According to DFT (PBEsol), Ti3Pt2Au (space group P4/mmm) (remark: without LO-TO splitting) has a highest-frequency Γ mode without LO–TO splitting of 246 cm⁻¹.
At the rVV10 level, orthorhombic germanium(II) sulfide (space group Pnma) (+3% shear strain between [010] and [100]) (remark: without LO-TO splitting) shows a highest-frequency Γ mode without LO–TO splitting of 308 cm⁻¹.
According to DFT (r2SCAN), Ti2NbV2Fe (space group C2/m) (-1.5% biaxial strain in the (100) plane) (remark: without LO-TO splitting) has a highest-frequency Γ mode without LO–TO splitting of 389 cm⁻¹.
At the DFT (PBEsol) level, BSi2P (space group I-42d) (remark: without LO-TO splitting) shows a highest-frequency Γ mode without LO–TO splitting of 764 cm⁻¹.
According to DFT (PBEsol), LaPt5Al2 (space group I4/mmm) (remark: without LO-TO splitting) has a highest-frequency Γ mode without LO–TO splitting of 345 cm⁻¹.
At the DFT (PBEsol) level, Sb2OSeS (space group P1) (remark: without LO-TO splitting) shows a highest-frequency Γ mode without LO–TO splitting of 592 cm⁻¹.
According to MACE-MPA-0 (machine-learned potential), Zr2MoAu (space group Fm-3m) (remark: without LO-TO splitting) has a highest-frequency Γ mode without LO–TO splitting of 167 cm⁻¹.
At the DFT (PBEsol) level, Sc3In2Al2N7 (space group R-3m) (+2% biaxial strain in the (0001) plane, other dimensions held) (remark: without LO-TO splitting) shows a highest-frequency Γ mode without LO–TO splitting of 655 cm⁻¹.
According to DFT (PBEsol), In4P2NSb (space group P3m1) (remark: without LO-TO splitting) has a highest-frequency Γ mode without LO–TO splitting of 506 cm⁻¹.
According to PET-OMat-S (machine-learned potential), In2AlAsSb2 (space group P3m1) (+2% biaxial strain in the (0001) plane, other dimensions held) (remark: without LO-TO splitting) has a highest-frequency Γ mode without LO–TO splitting of 321 cm⁻¹.
According to GFN1-xTB (tight binding), Ga7P3As3Sb (space group R3m) (remark: without LO-TO splitting) has a highest-frequency Γ mode without LO–TO splitting of 339 cm⁻¹.
According to DFT (r2SCAN), wolframite-type scandium orthotantalate (remark: without LO-TO splitting) has a highest-frequency Γ mode without LO–TO splitting of 831 cm⁻¹.
According to DFT (PBEsol), TiIn (space group Pmma) (remark: without LO-TO splitting) has a highest-frequency Γ mode without LO–TO splitting of 225 cm⁻¹.
According to DFT (r2SCAN), MgAgAl4 (space group C2/m) (+2.4% biaxial strain in the (001) plane, other dimensions held) (remark: without LO-TO splitting) has a highest-frequency Γ mode without LO–TO splitting of 293 cm⁻¹.
At the MACE-MPA-0 (machine-learned potential) level, Mg2ScCu3 (space group P4/mmm) (on the lattice of Mg2ScPd3) (remark: without LO-TO splitting) shows a highest-frequency Γ mode without LO–TO splitting of 239 cm⁻¹.
At the DFT (r2SCAN) level, silver aluminium oxide (space group Pna21) (+1.2% shear strain between [001] and [010]) (remark: without LO-TO splitting) shows a highest-frequency Γ mode without LO–TO splitting of 871 cm⁻¹. Experiment gives unstrained AgAlO2 (3-layer polytype, R-3m) a highest zone-centre phonon of 711 cm⁻¹ (powder, Raman).
According to DFT (PBEsol), Ra2LaSbO6 (space group R-3) (remark: without LO-TO splitting) has a highest-frequency Γ mode without LO–TO splitting of 703 cm⁻¹.
At the hybrid DFT (HSE06) level, VRhZn (space group P4/nmm) (-2% biaxial strain in the (001) plane) (remark: without LO-TO splitting) shows a highest-frequency Γ mode without LO–TO splitting of 379 cm⁻¹.
At the DFT (PBEsol) level, CsPbO6I (space group P312) (on the lattice of CsGeO6I) (remark: without LO-TO splitting) shows a highest-frequency Γ mode without LO–TO splitting of 696 cm⁻¹.
According to DFT (PBEsol), potassium hexafluororuthenate(V) (space group R-3) (remark: without LO-TO splitting) has a highest-frequency Γ mode without LO–TO splitting of 646 cm⁻¹.
According to DFT (PBEsol), SrMgNBr (space group R-3m) (remark: without LO-TO splitting) has a highest-frequency Γ mode without LO–TO splitting of 499 cm⁻¹.
According to PET-OMAD-S (machine-learned potential), Pb3Ge2Se2Te3 (space group R3m) (remark: without LO-TO splitting) has a highest-frequency Γ mode without LO–TO splitting of 160 cm⁻¹.
At the DFT (PBEsol) level, CaMnS2O8 (space group C2/m) (on the lattice of CaCoS2O8) (remark: without LO-TO splitting) shows a highest-frequency Γ mode without LO–TO splitting of 1222 cm⁻¹.
At the rVV10 level, HOF (space group P212121) (remark: without LO-TO splitting) shows a highest-frequency Γ mode without LO–TO splitting of 3238 cm⁻¹.